K2SbOF5 in C2/m / HSE06 hybrid DFT / calculated direct band gap: 5.14 eV / calculated band gap including spin-orbit coupling: 5.15 eV
Rb3BO3 in P21/c / HSE06 hybrid DFT / calculated direct band gap: 4.18 eV / calculated band gap including spin-orbit coupling: 4.18 eV
RbNa₂Th₆Mg₈P₈N₆H in P3m1 / HSE06 hybrid DFT / calculated direct band gap: 0.78 eV
NaNbO₃ (sodium metaniobate) in P2/c / HSE06 hybrid DFT / calculated direct band gap: 5.39 eV; vs expt.: NaNbO3 (Pbcm): smallest direct gap 4.45 eV (295 K, spectroscopic ellipsometry)
inverse spinel dizinc stannate in P4₁22 / HSE06 hybrid DFT / calculated direct band gap: 3.28 eV / calculated band gap including spin-orbit coupling: 3.28 eV / density: 6.40 g/cm^3 / energy relative to competing phases: 8 meV/atom; vs expt.: Zn2SnO4 (spinel, Fd-3m): density 6.393 g/cm³ (X-ray density)
MgZn₄S₅ in P3m1 / HSE06 hybrid DFT / calculated direct band gap: 3.15 eV
Ag₂HgSiO₄ in Fmm2 / HSE06 hybrid DFT / calculated direct band gap: 1.55 eV
(H₃O)Ti₂O₃(HF)F₃·2H₂O in P1̄ / HSE06 hybrid DFT / calculated direct band gap: 3.75 eV